Computed values

Q: What does PBE give for GeSiN₂O (Cc) (+1% (100) biaxial strain)?
A: The a-axis lattice constant is 9.173 Å, the unit cell dimension b is 5.745 Å, the c lattice constant is 5.080 Å, the density is 3.591 g/cm³, the mean nearest-neighbor separation is 1.709 Å and the min. O–1NN distance is 1.637 Å.

Q: What does PBE give for BaHg (Pm3̄m)?
A: The calculated electronic band gap is 0.00 eV.
Experimentally, it has a band gap of 0 eV (CsCl type, a metal, no gap).

Task: estimate the PBE+SOC result for Ni6BSi2 (P-62m).
Answer: N(E) within ~0.2 eV of EF 0.442 states/eV per atom

Q: What does PBEsol give for Zr₂W₃N₅ (I4/mmm)?
A: The ΔEf is -0.73 eV atom⁻¹.

Q: What does PBEsol give for Ti₃Co₃Ge₂Si (P6̄2m) (-0.5% (0001) biaxial strain)?
A: The calculated electronic band gap is 0.00 eV.

Q: What does r2SCAN give for SnSiGeO₆ (P1) (-3% (001) biaxial strain)?
A: The E(ε) − E(0) is 5.143 meV per atom and the direction-averaged in-plane stress σip (positive for tension) is -2.013 GPa.

Q: What does PBEsol give for TiSi₂O₆ (C2) (-2.4% [010] uniaxial strain)?
A: The calculated direct band gap is 4.452 eV.

Task: estimate the PBE result for CaHfO₂F₂ (R3m) (-1.6% [112̄0] uniaxial strain).
Answer: E(ε) − E(0) 1.163 meV per atom and uniaxial stress (+ tensile, − compressive) -1.940 GPa

Q: What does r2SCAN give for LuRu₃C (Pm3̄m) (+2.4% (110) biaxial strain)?
A: The density is 11.39 g/cm³, the mean nearest-neighbor separation is 2.229 Å, the min. Lu–1NN distance is 2.858 Å, the maximum distance from Lu to its first-shell neighbors is 2.973 Å and the strain perpendicular to the (110) plane is -1.570 %.

Task: estimate the rSCAN result for Ca₂ZrSnO₆ (Fm3̄m).
Answer: ΔEf -2.94 eV atom⁻¹

Q: What does r2SCAN give for Mg3FeCr8O16 (Cm)?
A: The largest atomic spin magnetic moment is 3.590 Bohr magnetons.

Q: What does PBE give for ordered CuIn₀.₅Ga₀.₅O₂ (P3̄m1)?
A: The electron effective mass is 0.45 m₀.

Task: estimate the PBEsol result for spinel trihafnium tetranitride (remark: doubtful).
Answer: average ε∞ 9.434 and n∞ (orientational average) 3.071

Task: estimate the PBE result for TeS2 (P43212).
Answer: density 3.752 g/cm³, mean nearest-neighbor separation 2.415 Å, a-axis lattice constant 6.201 Å, c lattice constant 8.827 Å and avg. 1NN shell distance (S site) 2.415 Å

Q: What does PBEsol give for ordered Ba₀.₅Sr₀.₅Hf₀.₅Zr₀.₅O₃ (F4̄3m)?
A: The a-axis lattice constant is 8.289 Å, the density is 6.888 g/cm³ and the mean nearest-neighbor separation is 2.238 Å.

Task: estimate the PBEsol result for CoGe2 (Cmce) (+0.5% biaxial strain in the (001) plane).
Answer: N(E) within ~0.4 eV of EF 0.414 states/eV per atom, E(ε) − E(0) 0.610 meV per atom and direction-averaged in-plane stress σip (positive for tension) 1.426 GPa

Q: What does PBEsol give for SrPCl (I4mm)?
A: The average volume per atom is 28.3 A^3/atom.

Task: estimate the HSE06@PBE result for Ga-jadeite (NaGaSi₂O₆) (+2.25% [010] uniaxial strain).
Answer: calculated electronic band gap 5.84 eV

Task: estimate the PBEsol result for Au₄InSn (C2) (+1.6% equibiaxial strain in (001), other strain components zero).
Answer: mean nearest-neighbor separation 2.878 Å, min. Au–1NN distance 2.876 Å and maximum distance from Au to its first-shell neighbors 3.524 Å

Task: estimate the rVV10 result for thallium lead triiodide (Pm3̄m) (at p = 2 GPa) (remark: doubtful).
Answer: electron effective mass 0.13 m₀

Q: What does GW (G0W0@PBE) give for cubic perovskite lead metastannate?
A: The calculated direct band gap is 3.774 eV.
Measurements on PbSnO3 (Fd-3m) find a band gap of 2.8 eV (powder, UV-vis diffuse reflectance).

Q: What does PET-OMat-S (machine-learned potential) give for shandite-type Ni₃Sn₂S₂ (R3̄m)?
A: The ΔEf is -0.40 eV atom⁻¹.

Q: What does LDA give for ZrTi₂GeO₈ (P2) (uniaxial [010] strain of +3%, laterally clamped) (remark: doubtful)?
A: The directional harmonic mean hole mass ⟨1/mh*⟩⁻¹ is 3.445 m₀.

Task: estimate the AM05 result for Cs₄SnWCl₁₂ (P4/mmm) (remark: doubtful: it includes the strain energy of another functional's geometry).
Answer: ΔEf -1.39 eV atom⁻¹

Task: estimate the MACE-MPA-0 (machine-learned potential) result for palladium ditelluride (P3̄m1).
Answer: average volume per atom 25.4 A^3/atom
Measurements on it find a volume of 23.90 Å³/atom (113 K, diffraction).

Q: What does MACE-MPA-0 (machine-learned potential) give for PbSnCl₄ (R3̄m)?
A: The K0 is 39 GPa.

Task: estimate the PBE result for LiTiO₂ (I4₁/amd).
Answer: density 4.098 g/cm³, mean nearest-neighbor separation 2.035 Å, a-axis lattice constant 4.069 Å, c lattice constant 8.498 Å and avg. NN distance at the Ti site (6 neighbors) 2.061 Å
As measured, LiTiO2 (Fm-3m) has a density of 3.8 g/cm³ (powder, cubic, disordered Li and Ti).

Q: What does PBEsol give for ZrPtSi₄ (Amm2) (at p = 3 GPa)?
A: The N(E) within ~0.2 eV of EF is 0.460 states/eV per atom.

Task: estimate the PET-OMat-S (machine-learned potential) result for Ge₃Pb₃C₂ (R3m).
Answer: average volume per atom 22.1 A^3/atom

Q: What does HSE06@PBE give for lanthanum(III) oxide (P6/mmm) (-2% (0001) biaxial strain)?
A: The calculated direct band gap is 3.399 eV.
In the lab, La2O3 (C-form, Ia-3) shows an optical gap of 5.6 eV (film, onset of strong absorption, UV absorption edge).

Task: estimate the rSCAN result for SnSi₁₁ (P3m1) (-2.25% (0001) biaxial strain).
Answer: N(E) within ~0.4 eV of EF 0.071 states/eV per atom

Q: What does r2SCAN give for Sc₅In₂N₇ (C2/m) (-2.25% (001) biaxial strain)?
A: The electron effective mass is 0.41 m₀.